| crystal | symmetry | system | theory | remark | result | expt. |
|---|---|---|---|---|---|---|
| rocksalt CTa | - | at 5 GPa | GGA-PBE | - | electronic density of states near the Fermi level (within about 0.2 eV) 0.316 states/eV per atom; avg. Fermi velocity v_F 9.597 10⁵ m/s; direction-averaged ω_p 8.274 eV; orientationally averaged ρλ figure of merit 6.979 10⁻¹⁶ Ω m² | CTa (Fm-3m) at ambient pressure: plasma energy = 7.9 eV (fit to optical phase data) |
| Pd4Pt2Si3 | Amm2 | on the lattice of Pd4Ni2Si3 | r²SCAN+rVV10 | - | electronic density of states near the Fermi level (within about 0.2 eV) 0.163 states/eV per atom | - |
| ScAuGe | P63mc | at 5 GPa | PBE+SOC | doubtful | electronic density of states near the Fermi level (within about 0.2 eV) 0.179 states/eV per atom | - |
| TiZr | Pm-3m | on the lattice of ZrRh | r²SCAN | - | electronic density of states near the Fermi level (within about 0.2 eV) 1.702 states/eV per atom; avg. Fermi velocity v_F 3.694 10⁵ m/s | - |